Simulation summary

Q: What does r²SCAN give for CaEu₂UN₄ in I4/mmm?
A: The ΔE_f is -1.47 eV per atom.

Task: estimate the HSE result for CsBe₂Br₂F₃ in P3̄m1.
Answer: ΔE_f -2.62 eV per atom

Q: What does r²SCAN give for Li₂ZnO₂ in Pbcn?
A: The ΔE_f is -1.79 eV per atom.

Task: estimate the HSE result for KAu3S2 in P-3m1.
Answer: ΔE_f -0.50 eV per atom

Task: estimate the r²SCAN+U result for Pt₂CrO₆ in Pmn2₁.
Answer: ΔE_f -1.14 eV per atom

Q: What does r²SCAN+rVV10 give for MoSbSe2 in P3m1?
A: The ΔE_f is -0.46 eV per atom.

Task: estimate the r²SCAN+rVV10 result for Cu₃PSeS₃ in Pmn2₁.
Answer: ΔE_f -0.32 eV per atom

Task: estimate the r²SCAN result for Hf₃Ni₄Sb₄ in I4̄2m.
Answer: ΔE_f -0.67 eV per atom

Task: estimate the r²SCAN result for NaRh₆Ge₄ in P6̄m2.
Answer: ΔE_f -0.54 eV per atom

Q: What does r²SCAN+rVV10 give for Ba₂CdAu₂O₆ in P2/m (spin-restricted)?
A: The ΔE_f is -1.50 eV per atom.

Q: What does r²SCAN give for NaFeS₂ in Pbca?
A: The ΔE_f is -0.91 eV per atom.

Task: estimate the r²SCAN+D3 result for SbTeI in C2/m.
Answer: ΔE_f -0.26 eV per atom
Experimentally, it has a formation enthalpy of -55.9 kJ/mol (at 298 K, by electromotive force measurements).

Q: What does r²SCAN give for SrTiSiO₅ in C2/c?
A: The ΔE_f is -3.31 eV per atom.

Q: What does r²SCAN+rVV10 give for AgVCl₄ in Imma?
A: The ΔE_f is -1.31 eV per atom.

Task: estimate the GGA-PBE result for orthorhombic SrFe2As2 in Fmmm.
Answer: ΔE_f -0.56 eV per atom

Q: What does r²SCAN+U give for TiOF₂ in I4₁22?
A: The ΔE_f is -3.49 eV per atom.

Q: What does r²SCAN give for ordered Zr₀.₅Ti₀.₅Zn in Fm3̄m?
A: The ΔE_f is -0.26 eV per atom.

Task: estimate the r²SCAN+rVV10 result for Ba₃Zn₂As₄ in C2/m.
Answer: ΔE_f -1.06 eV per atom

Task: estimate the r²SCAN result for RhSbO4 in Cmmm.
Answer: ΔE_f -1.27 eV per atom

Q: What does r²SCAN+rVV10 give for AcTh₂PS₄ in P2₁2₁2₁?
A: The ΔE_f is -2.24 eV per atom.

Task: estimate the r²SCAN+rVV10 result for Rb₄SnSbI₃ in P3m1.
Answer: ΔE_f -1.24 eV per atom

Task: estimate the r²SCAN+D4 result for PHCl₂ in P1̄.
Answer: ΔE_f -0.55 eV per atom

Q: What does r²SCAN give for ScRu₂B₂ in I4/mmm?
A: The ΔE_f is -0.48 eV per atom.

Q: What does r²SCAN give for HgCd₂F₆ in I4/mmm?
A: The ΔE_f is -2.20 eV per atom.